## monoclinic Hg3Mg2Se3Te3Zn [Cm]
mTASK results
reciprocal of the direction-averaged inverse hole effective mass: 0.231 m_0

## rhombohedral AsCd2Li2P [R3m]
PBEsol+D3 results
remark: doubtful: it includes the strain energy of another functional's geometry
E_f: -0.5 eV/atom

## hexagonal CuLa3Se7Sn [P63], +2.4% biaxial strain in the (0001) plane
r²SCAN results
a: 11.03 angstrom
c: 6.212 angstrom
calculated density: 5.845 g/cm^3
mean nearest-neighbour (NN) spacing: 2.603 angstrom
shortest Sn nearest-neighbour distance: 2.480 angstrom
longest center-to-vertex distance in the Sn coordination polyhedron: 2.547 angstrom
experiment: unstrained CuLa3Se7Sn (hexagonal, P63): a = 10.721, c = 6.277 Å, density 6.1208 g/cm³ (calculated from X-ray cell)

## tetragonal CuTi4Zn [P4/mmm]
optB88-vdW results
remark: doubtful: it includes the strain energy of another functional's geometry
E_f: -0.1 eV/atom

## tetragonal VW3 [P4/mmm]
HSE06 results
elastic tensor component C13: 190.4 GPa
elastic tensor component C33: 519.8 GPa
elastic tensor component C44: 109.9 GPa
ν_H: 0.312
longitudinal sound speed in the polycrystalline material: 5.350 km/s
transverse elastic wave velocity in the polycrystal: 2.795 km/s

## trigonal AlBr6RbZn [P312]
r²SCAN results
remark: doubtful
reciprocal of the direction-averaged inverse hole effective mass: 1.557 m_0

## tetragonal CuNiRuTa [I-4m2]
MACE-MPA-0 (machine-learned potential) results
bulk elastic modulus: 236 GPa

## rhombohedral Se6SiSn2 [R-3], on the lattice of Sn2GeSe6
r²SCAN+D3(BJ) results
minimum optical phonon frequency ω_min at the Γ point (imaginary modes negative): 60.27 cm⁻¹

## orthorhombic AgBrCO [Pmn21]
r²SCAN+D3(BJ) results
remark: without LO-TO splitting
highest phonon wavenumber at q = 0 (without LO–TO splitting): 2156 cm⁻¹

## rhombohedral O3Sc2 [R-3]
PBEsol results
computed minimum vertical band gap: 4.112 eV
experiment: O3Sc2 (cubic, Ia-3): band gap 6.0 eV

## triclinic BrCl5CsLiTe [P1]
PET-OMAD-S (machine-learned potential) results
transverse elastic wave velocity in the polycrystal: 1.247 km/s
Debye temperature from elastic constants: 129.8 K

## monoclinic AlBiO3 [C2/m]
LDA results
mean atomic volume: 12 A^3/atom

## V2CIn [P63/mmc]
LAK results
computed bandgap energy: 0.0 eV

## orthorhombic Nb [Fddd], -0.75% biaxial strain in the (010) plane
EAM (force field) results
mean atomic volume: 18 A^3/atom
experiment: unstrained Nb (Im-3m): volume 17.98 Å³/atom (diffraction)

## rhombohedral S3Si2 [R-3m]
r²SCAN+rVV10 results
minimum optical phonon frequency ω_min at the Γ point (imaginary modes negative): 117.1 cm⁻¹

## monoclinic In3Mg2Pd2Sr [Cm]
HSE06 results
near-Fermi-level density of states (DOS, window half-width ≈ 0.4 eV): 0.369 states/eV per atom
alloy formation enthalpy from the Immm parent compounds SrMg5Pd2 and SrIn5Pd2: -66.73 meV per atom

## CoRhAg2Te8 [C2/m]
r²SCAN+rVV10 results
mean atomic volume: 26 A^3/atom

## trigonal Hg4STe5Zn2 [P3m1]
r²SCAN+rVV10+SOC results
mean atomic volume: 31 A^3/atom

## rhombohedral As2B5N2Sb [R3m]
PBEsol results
remark: without LO-TO splitting
highest phonon wavenumber at q = 0 (without LO–TO splitting): 977 cm⁻¹

## NiPt5Cu4Ga2 [C2/m]
r²SCAN results
average distance between Ni and its 12 nearest neighbours: 2.657 angstrom
average distance between Pt and its 12 nearest neighbours: 2.676 angstrom

## hexagonal CaO [P63/mmc], -0.75% biaxial strain in the (0001) plane
r²SCAN+D4 results
remark: without LO-TO splitting
highest phonon wavenumber at q = 0 (without LO–TO splitting): 545 cm⁻¹
experiment: unstrained CaO (Fm-3m): highest zone-centre phonon 311 cm⁻¹

## monoclinic MoNbSi4 [C2/m], at 6 GPa
MS0 results
near-Fermi-level density of states (DOS, window half-width ≈ 0.2 eV): 0.263 states/eV per atom

## orthorhombic As4BaCr2Cu2Sr [C222]
r²SCAN results
E_f: -0.7 eV/atom

## monoclinic CuGe3NiO8 [Cm]
PBEsol results
remark: without LO-TO splitting
highest phonon wavenumber at q = 0 (without LO–TO splitting): 707 cm⁻¹

## LuSbO3 [R3m]
DD-r²SCANH results
computed bandgap energy: 5.7 eV

## rhombohedral F6MgSn [R-3]
r²SCAN results
mean atomic volume: 13 A^3/atom

## monoclinic CdIn6Y3Zn2 [C2/m], +2% uniaxial strain along [010]
HSE06 results
mean atomic volume: 23 A^3/atom

## rhombohedral AlGaP2 [R3m]
N12 results
minimum optical phonon frequency ω_min at the Γ point (imaginary modes negative): 92.23 cm⁻¹

## L12 CrNi3 [Pm-3m]
PBEsol results
mean atomic volume: 11 A^3/atom

## monoclinic AsPPdRb2 [P21/m]
rev-vdW-DF2 results
alloy formation enthalpy from the Cmcm parent compounds Rb2PdP2 and Rb2PdAs2: 6.345 meV per atom

## hexagonal B2GeSnZr4 [P-6m2]
PET-MAD-S 1.6 (machine-learned potential) results
minimum optical phonon frequency ω_min at the Γ point (imaginary modes negative): 61.91 cm⁻¹

## hexagonal Al7BZr4 [P-6m2]
PBEsol results
transverse elastic wave velocity in the polycrystal: 3.720 km/s
Debye temperature from elastic constants: 480.1 K